Calculated properties

| formula | space group | case | method | remark | result | experimental value |
|---|---|---|---|---|---|---|
| Bi2Fe4SO8 | #6 | large pair separation | DFT-r2SCAN | not the ground state | theoretical widest gap near the Fermi level 0.498 eV; theoretical gap between filled and empty levels 0.498 eV | - |
| ordered IrRhZnAl0.5In0.5 | #111 | - | BEEF-vdW | - | energy of mixing from IrRhZnAl and IrRhZnIn in the P-43m structure 25.95 meV/atom | - |
| YZrZn | #63 | neutral interstitial Zr, 36 atoms/cell | DFT-PBEsol | - | density of states within about 0.4 eV of the Fermi level 0.886 states/eV per atom | - |
| YCd7Se8 | #123 | large pair separation | DFT-r2SCAN | doubtful | interaction energy of the pair (negative for attraction) 0.815 eV | - |
| Sc4RhPd2In | R-3m | Au substituting for Pd, 1 in 8 | DFT-HSE06 | - | density of states within about 0.4 eV of the Fermi level 0.442 states/eV per atom | - |
| S | #145 | - | rVV10 | - | theoretical widest gap near the Fermi level 1.717 eV; theoretical gap between filled and empty levels 1.717 eV | S (orthorhombic, Fddd): band gap = 2.6 eV |
| TiNbNi | Ima2 | - | DFT-HSE06 | - | density of states within about 0.4 eV of the Fermi level 0.806 states/eV per atom | - |
| BaVF6 | R-3 | - | PBEsol+U | - | largest spin moment on one atom 0.972 μB | - |
| Zr2TiSn | #123 | Hf at the Zr position, 1/16 substitution | DFT-r2SCAN | - | substitution energy 0.18 eV | - |
| CrB-type YSi | - | Pt at the Y position, 6.25% Pt-doped | DFT-r2SCAN | - | lattice constant a 4.264 Å; lattice constant b 10.53 Å; lattice constant c 3.821 Å; mean distance from the doped site to its 7 nearest neighbours 3.053 Å; change in volume per atom -1.247 % | - |
| Sr2NbO4 | #139 | - | AM05 | - | density of states within about 0.4 eV of the Fermi level 0.359 states/eV per atom | - |
| ordered Mg0.5Cd0.5Sn4Te5 | #83 | - | DFT-r2SCAN | - | volume 31.4 Å³ per atom | - |
| Ta4Co5 | #139 | (100) slab, slab thickness = 8.0 Å | WC | doubtful: it includes the strain energy of another functional's geometry | surface energy 3.59 J/m² | - |
| Ge13Si | #146 | - | DFT-PBEsol | - | formation energy 0.00 eV per atom | - |
| Fe7Ga3 | #12 | - | DFT-r2SCAN | - | shortest distance between two atoms 2.534 Å | - |
| LaNbSi3 | #194 | neutral Nb vacancy, 30-atom host supercell, chemical potentials taken from the elemental phases | PET-OMAD-S (machine-learned potential) | - | formation energy 2.43 eV | - |
| ZrPtGe | P63mc | (11-20) surface, 8.6 Å film | r2SCAN+SOC | - | work function 4.52 eV | - |
| α-LiN3 | - | (010) slab, slab thickness = 6.6 Å | DFT-r2SCAN | - | ionization energy 6.16 eV | - |
| Cu2Sn3 | - | thin film exposing the (0001) face, around 13 angstroms thick, outermost tin swapped out for aluminum | MVS | doubtful | density of states within about 0.2 eV of the Fermi level 0.438 states/eV per atom | - |
| Sc4RhAu2Ag | #166 | (11-20) slab, slab thickness = 9.4 Å | DFT-r2SCAN | - | surface energy 1.24 J/m² | - |
| Pt7SnSb2 | #139 | - | BEEF-vdW | - | density of states within about 0.2 eV of the Fermi level 0.254 states/eV per atom | - |
| Ti6CuTe2 | #189 | (10-10) slab, slab thickness = 18.3 Å | DFT-HSE06 | - | work function 3.70 eV | - |
| Ru2SnPb3 | #42 | - | SevenNet-l3i5 (machine-learned potential) | - | bulk modulus 89 GPa | - |
| LiRaFeF6 | P312 | - | DFT-PBEsol | - | lowest optical phonon at the zone centre (negative if imaginary) 47.69 cm⁻¹ | - |
| ZrTiN2 | P-3m1 | neutral Zr vacancy (site 1 of 2), 48-atom cell, from the pure elements | DFT-PBEsol | - | formation energy 3.40 eV | - |
| CsRbHgTe | #216 | As at the Te position, 1/8 substitution | DFT-r2SCAN | - | net spin moment of the cell 1 μB | - |
| RbK4F5 | C2/m | - | MS0 | doubtful: it includes the strain energy of another functional's geometry | formation energy -2.75 eV per atom | - |
| TiIr3 | #194 | Mo at the Ti position, 1/6 substitution | DFT-r2SCAN | - | density of states within about 0.4 eV of the Fermi level 0.661 states/eV per atom | - |
| Y2CuZnAs2O2 | #115 | Ga at the Zn position, 1/4 substitution | DFT-PBEsol | - | substitution energy -0.15 eV | - |
| Ti6Ni2N | #12 | (100) slab, slab thickness = 20.1 Å | v2-sregTM | - | density of states within about 0.2 eV of the Fermi level 1.038 states/eV per atom | - |
| CaLa4Zn5 | #123 | (110) slab, slab thickness = 10.4 Å | DFT-PBEsol | - | surface energy 0.84 J/m² | - |
| 1T'-WTe2 | #11 | nanosheet, N = 4 layers | optB88-vdW | - | work function 4.55 eV | WTe2 (Pmn21): work function = 4.9 eV ((001) face, laser ARPES) |